| compound | symmetry | experiment | theory | remark | result |
|---|---|---|---|---|---|
| LiTaOsPb | F-43m | - | PBEsol | - | elastic constant C44 83.79 GPa; VRH Poisson's ratio 0.335; polycrystalline longitudinal elastic wave velocity vl 4.168 km/s; polycrystalline shear wave velocity 2.074 km/s; Debye characteristic temperature from elastic data 274.0 K |
| In2Ga2AlP5 | R3m | - | PET-MAD-S 1.6 (machine-learned potential) | - | elastic constant C44 34.85 GPa; VRH Poisson's ratio 0.270; HV (empirical estimate) 5.935 GPa; polycrystalline longitudinal elastic wave velocity vl 5.531 km/s; polycrystalline shear wave velocity 3.106 km/s; Debye characteristic temperature from elastic data 364.7 K |
| MoCo8 | I4/mmm | - | PET-OMat-S (machine-learned potential) | - | elastic constant C44 141.5 GPa; VRH Poisson's ratio 0.270; polycrystalline longitudinal elastic wave velocity vl 5.709 km/s; polycrystalline shear wave velocity 3.205 km/s; Debye characteristic temperature from elastic data 474.5 K |
| TiVRuC | P-3m1 | - | MACE-MPA-0 (machine-learned potential) | - | elastic constant C44 39.29 GPa; VRH Poisson's ratio 0.359; polycrystalline longitudinal elastic wave velocity vl 6.541 km/s; polycrystalline shear wave velocity 3.068 km/s; Debye characteristic temperature from elastic data 446.7 K |
| HfRu2P2 | I4/mmm | - | PET-MAD-S 1.6 (machine-learned potential) | - | elastic constant C44 79.58 GPa; VRH Poisson's ratio 0.303; polycrystalline longitudinal elastic wave velocity vl 5.658 km/s; polycrystalline shear wave velocity 3.005 km/s; Debye characteristic temperature from elastic data 411.0 K |
| Cs2SiClBr5 | I4mm | - | PET-OMAD-S+D3(BJ) (machine-learned potential) | - | elastic constant C44 12.26 GPa; VRH Poisson's ratio 0.255; polycrystalline longitudinal elastic wave velocity vl 2.518 km/s; polycrystalline shear wave velocity 1.443 km/s; Debye characteristic temperature from elastic data 154.2 K |
| SrIn2Ag3 | P6/mmm | - | MACE-MPA-0 (machine-learned potential) | - | elastic constant C44 16.99 GPa; VRH Poisson's ratio 0.328; polycrystalline longitudinal elastic wave velocity vl 3.162 km/s; polycrystalline shear wave velocity 1.601 km/s; Debye characteristic temperature from elastic data 184.6 K |
| ScAuS2 | R3m | - | MACE-MPA-0 (machine-learned potential) | - | elastic constant C44 16.73 GPa; VRH Poisson's ratio 0.392; polycrystalline longitudinal elastic wave velocity vl 4.315 km/s; polycrystalline shear wave velocity 1.820 km/s; Debye characteristic temperature from elastic data 221.6 K |
| Be3Cd3S5Se | P3m1 | - | PET-OMAD-S (machine-learned potential) | - | elastic constant C44 21.18 GPa; VRH Poisson's ratio 0.327; polycrystalline longitudinal elastic wave velocity vl 4.919 km/s; polycrystalline shear wave velocity 2.494 km/s; Debye characteristic temperature from elastic data 308.3 K |
| Co2SnGe2 | P-3m1 | - | SevenNet-l3i5 (machine-learned potential) | - | elastic constant C44 18.57 GPa; VRH Poisson's ratio 0.398; polycrystalline longitudinal elastic wave velocity vl 4.111 km/s; polycrystalline shear wave velocity 1.693 km/s; Debye characteristic temperature from elastic data 227.5 K |
| SrScAu2Ga2 | P-3m1 | - | MACE-MPA-0 (machine-learned potential) | - | elastic constant C44 25.33 GPa; VRH Poisson's ratio 0.283; polycrystalline longitudinal elastic wave velocity vl 3.507 km/s; polycrystalline shear wave velocity 1.930 km/s; Debye characteristic temperature from elastic data 228.0 K |
| Mg2Sc2Rh3 | R-3m | - | PET-MAD-S 1.6 (machine-learned potential) | - | elastic constant C44 32.68 GPa; VRH Poisson's ratio 0.336; polycrystalline longitudinal elastic wave velocity vl 4.950 km/s; polycrystalline shear wave velocity 2.462 km/s; Debye characteristic temperature from elastic data 315.2 K |
| LuSeCl | F-43m | - | vdW-DF-C09 | - | elastic constant C44 5.19 GPa; VRH Poisson's ratio 0.378 |
| Au2TiF6 | P-31m | - | PET-MAD-S 1.6+D3(BJ) (machine-learned potential) | doubtful: the cell is unstable against strain in DFT | elastic constant C44 7.42 GPa; VRH Poisson's ratio 0.440; polycrystalline longitudinal elastic wave velocity vl 3.591 km/s; polycrystalline shear wave velocity 1.180 km/s; Debye characteristic temperature from elastic data 168.5 K |
| Ba2CrSbSO5 | I4mm | - | SevenNet-0 (machine-learned potential) | - | elastic constant C44 53.86 GPa; VRH Poisson's ratio 0.276; polycrystalline longitudinal elastic wave velocity vl 5.646 km/s; polycrystalline shear wave velocity 3.140 km/s; Debye characteristic temperature from elastic data 419.3 K |
| Ca2AuGa | Fm-3m | - | PBEsol | - | elastic constant C44 37.97 GPa; direction-averaged ωp 6.366 eV; ρ × λ (directional average) 10.06 10⁻¹⁶ Ω m²; VRH Poisson's ratio 0.294; polycrystalline longitudinal elastic wave velocity vl 3.631 km/s; polycrystalline shear wave velocity 1.962 km/s |
| KBaSeBr | P4/mmm | - | PET-OMAD-S (machine-learned potential) | - | elastic constant C44 8.30 GPa; VRH Poisson's ratio 0.252; polycrystalline longitudinal elastic wave velocity vl 3.342 km/s; polycrystalline shear wave velocity 1.925 km/s; Debye characteristic temperature from elastic data 194.7 K |
| MgGa4As4Se | R3m | - | PET-OMAD-S+D3(BJ) (machine-learned potential) | - | elastic constant C44 20.41 GPa; VRH Poisson's ratio 0.306; polycrystalline longitudinal elastic wave velocity vl 4.547 km/s; polycrystalline shear wave velocity 2.404 km/s; Debye characteristic temperature from elastic data 282.8 K |
| PbGe3 | I-42d | - | PET-OMAD-S (machine-learned potential) | - | elastic constant C44 29.67 GPa; VRH Poisson's ratio 0.294; polycrystalline longitudinal elastic wave velocity vl 3.491 km/s; polycrystalline shear wave velocity 1.885 km/s; Debye characteristic temperature from elastic data 209.0 K |
| Hf4PtCo | P4/mmm | - | MACE-MPA-0 (machine-learned potential) | - | elastic constant C44 64.75 GPa; VRH Poisson's ratio 0.330; polycrystalline longitudinal elastic wave velocity vl 3.815 km/s; polycrystalline shear wave velocity 1.923 km/s; Debye characteristic temperature from elastic data 242.0 K |
| Sc3Pd2Ag | P4/mmm | - | MACE-MPA-0 (machine-learned potential) | - | elastic constant C44 36.87 GPa; VRH Poisson's ratio 0.341; polycrystalline longitudinal elastic wave velocity vl 4.345 km/s; polycrystalline shear wave velocity 2.135 km/s; Debye characteristic temperature from elastic data 267.9 K |
| Ba2Zn2O2SeTe | P3m1 | - | PET-OMat-S (machine-learned potential) | - | elastic constant C44 18.89 GPa; VRH Poisson's ratio 0.298; polycrystalline longitudinal elastic wave velocity vl 3.671 km/s; polycrystalline shear wave velocity 1.970 km/s; Debye characteristic temperature from elastic data 222.8 K |
| MgLi2SiSe4 | I-42m | - | PET-OMAD-S (machine-learned potential) | - | elastic constant C44 16.29 GPa; VRH Poisson's ratio 0.323; polycrystalline longitudinal elastic wave velocity vl 4.072 km/s; polycrystalline shear wave velocity 2.082 km/s; Debye characteristic temperature from elastic data 244.0 K |
| CuAl4InO8 | R3m | - | SevenNet-0 (machine-learned potential) | - | elastic constant C44 68.17 GPa; VRH Poisson's ratio 0.320; polycrystalline longitudinal elastic wave velocity vl 7.726 km/s; polycrystalline shear wave velocity 3.974 km/s; Debye characteristic temperature from elastic data 607.7 K |
| Sc3As2 | R-3m | - | PET-OMAD-S (machine-learned potential) | - | elastic constant C44 39.02 GPa; VRH Poisson's ratio 0.283; polycrystalline longitudinal elastic wave velocity vl 5.048 km/s; polycrystalline shear wave velocity 2.778 km/s; Debye characteristic temperature from elastic data 330.8 K |
| V2CAl | R-3m | V2CAl (211 MAX phase, P63/mmc): Poisson's ratio = 0.2, transverse speed of sound = 4913 m/s, Debye temperature = 658 K (calorimetric); V2CAl (P63/mmc): longitudinal speed of sound = 7.989 km/s (polycrystal, ultrasonic speeds of sound) | SevenNet-0 (machine-learned potential) | - | elastic constant C44 46.08 GPa; VRH Poisson's ratio 0.364; polycrystalline longitudinal elastic wave velocity vl 7.053 km/s; polycrystalline shear wave velocity 3.262 km/s; Debye characteristic temperature from elastic data 476.0 K |
| Hf4CN | I-4m2 | - | PET-OMAD-S (machine-learned potential) | - | elastic constant C44 81.72 GPa; VRH Poisson's ratio 0.270; polycrystalline longitudinal elastic wave velocity vl 4.655 km/s; polycrystalline shear wave velocity 2.613 km/s; Debye characteristic temperature from elastic data 344.9 K |
| PtIrSi | F-43m | - | PBEsol | - | elastic constant C44 67.04 GPa; VRH Poisson's ratio 0.333; polycrystalline longitudinal elastic wave velocity vl 5.018 km/s; polycrystalline shear wave velocity 2.512 km/s; Debye characteristic temperature from elastic data 341.8 K |
| Zn5Tl2S8 | I-4m2 | - | PET-OMat-S (machine-learned potential) | - | elastic constant C44 33.12 GPa; VRH Poisson's ratio 0.286; polycrystalline longitudinal elastic wave velocity vl 4.076 km/s; polycrystalline shear wave velocity 2.232 km/s; Debye characteristic temperature from elastic data 261.3 K |
| IrPt2Al2 | P-3m1 | - | PET-OMAD-S (machine-learned potential) | - | elastic constant C44 69.60 GPa; VRH Poisson's ratio 0.322; polycrystalline longitudinal elastic wave velocity vl 4.588 km/s; polycrystalline shear wave velocity 2.349 km/s; Debye characteristic temperature from elastic data 317.6 K |
| BVO4 | I4_1/amd | - | PET-MAD-S 1.6 (machine-learned potential) | - | elastic constant C44 180.5 GPa; VRH Poisson's ratio 0.246; polycrystalline longitudinal elastic wave velocity vl 10.35 km/s; polycrystalline shear wave velocity 6.010 km/s; Debye characteristic temperature from elastic data 994.5 K |
| BaPdZn2 | R-3m | - | PET-OMAD-S (machine-learned potential) | - | elastic constant C44 12.19 GPa; VRH Poisson's ratio 0.344; polycrystalline longitudinal elastic wave velocity vl 3.320 km/s; polycrystalline shear wave velocity 1.621 km/s; Debye characteristic temperature from elastic data 189.6 K |